First-principles data

Task: estimate the DFT (r2SCAN) result for orthorhombic RuCo$_{4}$NiCu$_{2}$ in Immm, No. 71.
Answer: density of states within about 0.4 eV of the Fermi energy 0.866 states/eV per atom, spin polarization ratio near the Fermi energy -54.00 % and maximum local spin moment 1.980 Bohr magnetons

Task: estimate the rev-vdW-DF2 result for monoclinic Hf$_{2}$TiSnS$_{8}$ in P2/m, No. 10.
Answer: formation energy -1.3 eV atom⁻¹

Q: What does DFT (r2SCAN) give for the (110) tetragonal AgCu surface in P4/mmm, No. 123 (film thickness 4.1 Å) (remark: doubtful)?
A: The density of states within about 0.2 eV of the Fermi energy is 0.250 states/eV per atom.

Q: What does PET-MAD-S 1.6 (machine-learned potential) give for the (110) tetragonal ordered PbS$_{0.5}$Se$_{0.5}$ surface in I4$_{1}$/amd, No. 141 (film thickness 10.6 Å)?
A: The specific surface energy is 0.5 J m-2.

Task: estimate the r2SCAN+rVV10 result for the (110) cubic V$_{2}$Al$_{3}$ surface in P4$_{1}$32, No. 213 (film thickness 9.4 Å).
Answer: density of states within about 0.2 eV of the Fermi energy 0.679 states/eV per atom

Task: estimate the DFT (PBEsol) result for the (11-20) rhombohedral Mn$_{2}$Fe$_{4}$Co surface in R3m, No. 160 (film thickness 3.6 Å) (remark: doubtful).
Answer: workfunction 4.1 eV

Q: What does r2SCAN+rVV10 give for ThOs2 in Fd-3m?
A: The density of states within about 0.4 eV of the Fermi energy is 0.887 states/eV per atom.

Task: estimate the TM result for a neutral vacant Cu site (Va$_{Cu}$) in orthorhombic Ir$_{2}$NiCu$_{2}$Al$_{3}$ in Cmm2, No. 35 (vs. pure elements, 32 atoms/cell) (remark: doubtful: it includes the strain energy of another functional's geometry).
Answer: energy of formation 1.4 eV

Task: estimate the DFT (r2SCAN) result for a neutral H interstitial defect (H$_{i}$) in tetragonal Ba$_{2}$SnBi$_{2}$ in P4/mbm, No. 127 (30-atom supercell).
Answer: density of states within about 0.4 eV of the Fermi energy 0.428 states/eV per atom

Q: What does GAM give for the (110) surface of CaIrO3 in Cmcm (9.0 Å film) (remark: doubtful)?
A: The net magnetization is 0.0 μB per atom.

Task: estimate the rMS-RPBEl result for hexagonal AuZn$_{5}$ in P-62m, No. 189 (remark: doubtful: it includes the strain energy of another functional's geometry).
Answer: formation energy -0.1 eV atom⁻¹

Q: What does r2SCAN+SOC give for In substituting for Ge (4-fold site) in Sc2Ni4GaGe3 in P-4m2 (1 in 12)?
A: The energy of substitution is 1.0 eV.

Task: estimate the DFT (r2SCAN) result for the (100) surface of Y4SiAs2Se in I-4m2 (8.6 Å film).
Answer: specific surface energy 0.7 J m-2

Q: What does DFT (r2SCAN) give for Co substituting for Ta (site 1 of 2) in BiTaO4 in P-1 (1 in 4) (remark: doubtful)?
A: The calculated max. energy gap near E$_{F}$ is 1.185 eV.
In experiments on undoped BiTaO4 (P-1), the band gap is 2.77 eV (powder, UV-visible diffuse reflectance).

Task: estimate the DFT (PBEsol) result for a neutral vacant Zn site (Va$_{Zn}$) (site 2 of 2) in tetragonal Ag$_{12}$Zn$_{3}$Al in P4/mmm, No. 123 (32-atom supercell).
Answer: density of states within about 0.4 eV of the Fermi energy 0.291 states/eV per atom

Q: What does DFT (PBEsol) give for tetragonal TiAuAl in I4mm, No. 107?
A: The formation energy is -0.5 eV atom⁻¹.